crystal	space group	theory	result	experiment
RhBiO3	Pnma	DFT-r2SCAN	theoretical direct gap E_g^dir 0.89 eV	-
BiCH3Cl2	Cm	DFT-HSE06	theoretical direct gap E_g^dir 3.76 eV	-
Ta2Na2O5F2	Ima2	DFT-HSE06	theoretical direct gap E_g^dir 4.99 eV; theoretical band gap including spin-orbit coupling 4.72 eV	-
K3Be4P5O18	C2	r2SCAN+rVV10	theoretical direct gap E_g^dir 5.73 eV	-
HgCsSbSe3	Cmcm	DFT-HSE06	theoretical direct gap E_g^dir 1.11 eV	band gap 1.6 eV (powder, diffuse reflectance)
SnI2Cl6	Imm2	DFT-HSE06	theoretical direct gap E_g^dir 2.65 eV	-
SrCaTi2O6	Ama2	DFT-HSE06	theoretical direct gap E_g^dir 3.64 eV; density 4.59 g/cm3	-
CsAsSe2	P2_1/c	DFT-HSE06	theoretical direct gap E_g^dir 2.57 eV	-
UTiV2O10	C2/c	DFT-HSE06	theoretical direct gap E_g^dir 3.56 eV	-
CuLuSrTe3	Cmcm	DFT-HSE06	theoretical direct gap E_g^dir 1.52 eV	-
NF6H	I-4m2	DFT-HSE06	theoretical direct gap E_g^dir 5.34 eV	-
GaNH3F2	P1	DFT-HSE06	theoretical direct gap E_g^dir 5.36 eV	-
cobalt triantimonide skutterudite	-	DFT-HSE06	theoretical direct gap E_g^dir 0.79 eV	band gap 0.23 eV (skutterudite)
Tl3(CO3)F	R3m	DFT-HSE06	theoretical direct gap E_g^dir 3.29 eV	-
lanthanum diselenide	P2_1/c	DFT-r2SCAN	theoretical direct gap E_g^dir 1.00 eV	-
KCuMnSe2	I-4m2	DFT-HSE06	theoretical direct gap E_g^dir 2.70 eV	-